MnGe$_3$SSe$_3$ (R3m, No. 160) / PBE / mean atomic volume: 21 Å³ per atom
CuO (copper(II) oxide) (P4$_2$/mmc, No. 131), ε$_{biax}$ = -0.75% in the (001) plane / PET-OMAD-S (machine-learned potential) / mean atomic volume: 11 Å³ per atom [lab value: unstrained CuO (C2/c): volume = 10.13 Å³/atom (diffraction)]
Ti$_3$GeO$_8$ (Cm, No. 8) / rigid-ion Morse (force field) / mean atomic volume: 11 Å³ per atom
Mg2Sb2O5 (P-3m1) / rev-vdW-DF2 / mean atomic volume: 13 Å³ per atom
HfTe$_2$ (hafnium ditelluride) (P$\bar{3}$m1, No. 164) / rev-vdW-DF2 / mean atomic volume: 31 Å³ per atom
RuSe$_2$ (ruthenium diselenide) (Pnnm, No. 58) / PBE / mean atomic volume: 19 Å³ per atom [lab value: RuSe2 (Pa-3): volume = 17.42 Å³/atom (diffraction)]
SnSi2 (I4/mmm) / GFN1-xTB (tight binding) / mean atomic volume: 17 Å³ per atom
ordered Sn$_{0.4}$Ge$_{0.2}$Si$_{0.4}$ (Imm2, No. 44) / PBEsol / mean atomic volume: 26 Å³ per atom
Co$_2$FeSi (Fm$\bar{3}$m, No. 225) / PBE / mean atomic volume: 11 Å³ per atom
Ba2ZrTiO6 (P4/mmm), -1.5% biaxial strain in the (110) plane / rigid-ion Morse (force field) / mean atomic volume: 14 Å³ per atom
LuAuGe (P6$_3$mc, No. 186), +0.5% uniaxial strain parallel to [0001] / MACE-MPA-0 (machine-learned potential) / mean atomic volume: 20 Å³ per atom [lab value: unstrained LuAuGe (P63mc): volume = 19.68 Å³/atom (diffraction)]
TiMoC$_2$ (R$\bar{3}$m, No. 166) / PBEsol / mean atomic volume: 10 Å³ per atom
In2GaAl2P5 (Cm), -2% biaxial strain in the (010) plane / PBE / mean atomic volume: 22 Å³ per atom
cubic perovskite CsHgF$_3$ / RPBE / mean atomic volume: 22 Å³ per atom [lab value: volume = 19.09 Å³/atom (diffraction)]
CuInO$_2$ (copper indium oxide) (P4mm, No. 99) / AM05 (remark: doubtful) / mean atomic volume: 12 Å³ per atom [lab value: CuInO2 (R-3m): volume = 13.60 Å³/atom (diffraction)]
HfRhGe (P$\bar{6}$2m, No. 189), at 2 GPa / PBEsol / mean atomic volume: 16 Å³ per atom
TlAg3O2 (R-3m), at 7.5 GPa / PBEsol / mean atomic volume: 17 Å³ per atom
V$_2$O$_4$Se (C2/m, No. 12), at 6 GPa / MACE-MPA-0 (machine-learned potential) / mean atomic volume: 18 Å³ per atom
SnSiGe2 (Pmm2), at 1 GPa / PET-MAD-S 1.6 (machine-learned potential) / mean atomic volume: 25 Å³ per atom
Ag$_6$MnFe$_2$O$_6$ (C2/c, No. 15) / PBE+U / mean atomic volume: 14 Å³ per atom
Hf$_2$N$_2$O (I4/mmm, No. 139) / SevenNet-0 (machine-learned potential) / mean atomic volume: 17 Å³ per atom
GeSb$_2$Se$_2$Te$_2$ (I$\bar{4}$m2, No. 119) / PBEsol / mean atomic volume: 28 Å³ per atom
SnO$_2$ (stannic oxide) (P3$_2$21, No. 154) / LDA / mean atomic volume: 15 Å³ per atom [lab value: SnO2 (P42/mnm): volume = 11.92 Å³/atom (diffraction)]
rock-salt scandium monosulfide (Fm$\bar{3}$m, No. 225), ε$_{biax}$ = -1.5% in the (110) plane / PBEsol / mean atomic volume: 17 Å³ per atom [lab value: unstrained ScS (Fm-3m): volume = 17.23 Å³/atom (diffraction)]
2H-molybdenum ditelluride, at 1 GPa / rev-vdW-DF2 / mean atomic volume: 25 Å³ per atom [lab value: MoTe2 (P63/mmc) at ambient pressure: volume = 24.96 Å³/atom (diffraction)]
ScBi2FeO6 (R3) / MACE-MPA-0 (machine-learned potential) / mean atomic volume: 14 Å³ per atom
Li$_2$CoGeO$_4$ (P2/m, No. 10), +1% uniaxial strain parallel to [010] / rigid-ion Morse (force field) / mean atomic volume: 9 Å³ per atom
Ba$_4$HfZrTi$_2$O$_{12}$ (Amm2, No. 38), ε$_{biax}$ = +1% in the (100) plane / PBE / mean atomic volume: 14 Å³ per atom
ordered Cd$_{0.5}$Zn$_{0.5}$Te (Pmn2$_1$, No. 31), ε$_{biax}$ = +1% in the (001) plane / PBE+D3 / mean atomic volume: 32 Å³ per atom
Cs2InSbBr6 (Fm-3m), -2% biaxial strain in the (111) plane / r2SCAN / mean atomic volume: 39 Å³ per atom
SnSi4Ge5 (I-4m2) / GFN1-xTB (tight binding) / mean atomic volume: 24 Å³ per atom
Sn$_3$Si$_4$Ge$_7$ (R3m, No. 160) / GFN1-xTB (tight binding) / mean atomic volume: 25 Å³ per atom